With GGA-PBEsol, we obtain for CdHg3Zn4Te8 [P3m1] a volume of 31.1 Å³ per atom.

Calculations on MoTa4Zr [Amm2, orthorhombic] (ε_biax = +1.5% in the (010) plane) with EAM (force field) yield a volume of 18.4 Å³ per atom.

With SevenNet-0+D3(BJ) (machine-learned potential), we obtain for C4H20Cl6Ir2O6 [P-1] (+1.6% biaxial strain in the (001) plane) a volume of 11.2 Å³ per atom.

With AM05, we obtain for La2Ni2SnSiN2 [P4mm] a volume of 16.3 Å³ per atom.

With r2SCAN+D3(BJ), we obtain for Ti3VC2P2 [P-3m1] (+3.6% uniaxial strain along [0001]) a volume of 12.1 Å³ per atom.

With HSE, we obtain for Na2ZrSO6 [R-3] a volume of 10.1 Å³ per atom.

Calculations on AlOsKH6 [P312, trigonal] with HSE yield a volume of 11.5 Å³ per atom.

With PET-MAD-S 1.6 (machine-learned potential), we obtain for HgZn3STe3 [R3m] (+0.75% biaxial strain in the (0001) plane) a volume of 28.1 Å³ per atom.

Calculations on PbGe4S2Te3 [Cm, monoclinic] with GGA-PBEsol yield a volume of 24.6 Å³ per atom.

Calculations on AlGaRh2Hf2 [P-6m2, hexagonal] with HSE yield a volume of 16.6 Å³ per atom.

Calculations on CaB2Te4 [I4/m] with r²SCAN yield a volume of 28.5 Å³ per atom.

Calculations on Sb6TeSe3 [Pm, monoclinic] (ε_biax = +3.6% in the (100) plane) with CHGNet 0.3.0 (machine-learned potential) yield a volume of 31.5 Å³ per atom.

Calculations on In2AgBr7 [R-3m, rhombohedral] with SevenNet-0 (machine-learned potential) yield a volume of 30.6 Å³ per atom.

With GGA-PBEsol, we obtain for VTiB2 [Amm2, orthorhombic] a volume of 9.6 Å³ per atom.

Calculations on TiTa2Sr3O9 [P-3m1, trigonal] (uniaxial [11-20] strain of -0.8%) with SevenNet-l3i5 (machine-learned potential) yield a volume of 13.1 Å³ per atom.

Calculations on Cd2SeTe [P4/nmm] with r²SCAN yield a volume of 25.7 Å³ per atom.

Calculations on VRh [Cmmm] (-1% biaxial strain in the (001) plane) with PET-OMat-S (machine-learned potential) yield a volume of 13.5 Å³ per atom. When unstrained VRh (P4/mmm) is measured, the volume is 13.58 Å³/atom (diffraction).

With HSE06+D3, we obtain for germanium tetrafluoride [C2/c, monoclinic] (ε_biax = +1% in the (010) plane) a volume of 15.9 Å³ per atom. Measurements on unstrained GeF4 (I-43m) find a volume of 16.50 Å³/atom (diffraction).

Calculations on Zr3Sb4 [I4/mmm] with GGA-PBEsol yield a volume of 22.6 Å³ per atom.

With r2SCAN+SOC, we obtain for ZnRuBa2N [P4/mmm, tetragonal] a volume of 25.2 Å³ per atom.

With GGA-PBEsol, we obtain for Sn2Pb3O7 [R-3c, rhombohedral] a volume of 22.2 Å³ per atom.

Calculations on niobium nitride [Cmcm, orthorhombic] with MACE-MPA-0 (machine-learned potential) yield a volume of 10.9 Å³ per atom. Measurements on NbN (Fm-3m) find a volume of 10.57 Å³/atom (diffraction).

Calculations on HgPb3Te4 [P4/mmm, tetragonal] with vdW-DF-cx yield a volume of 32.7 Å³ per atom.

Calculations on Sn2Rh3CoSc2 [Fmmm, orthorhombic] with PET-OMat-S (machine-learned potential) yield a volume of 16.5 Å³ per atom.